Co4Sc3Cr2V3O16 in P2, monoclinic
functional: HSE06 hybrid DFT
calculated band gap: 2.65 eV

KCuHfSe3 in Cmcm
functional: HSE06 hybrid DFT
calculated band gap: 1.17 eV
lab value: KCuHfSe3 (P21/m): band gap 1.3 eV (powder, diffuse reflectance)

Ga2O3 in C2/m, monoclinic
functional: HSE06 hybrid DFT
calculated band gap: 2.70 eV
lab value: Ga2O3 (γ, defect spinel): band gap 5.0 eV

TlIn3O3(OH)5F in Pmn21, orthorhombic
functional: HSE06+D3
calculated band gap: 2.49 eV

RbY5Te14 in P21/m, monoclinic
functional: HSE06 hybrid DFT
calculated band gap: 0.60 eV

CuHf3V8O24 in P-1
functional: HSE06 hybrid DFT
calculated band gap: 2.39 eV

RaBa(O2)2 in Pnma, orthorhombic
functional: HSE06 hybrid DFT
calculated band gap: 4.58 eV

Li8Ba3Ca3Si4N12 in C2, monoclinic
functional: DD-r²SCANH with spin-orbit coupling
calculated band gap: 3.72 eV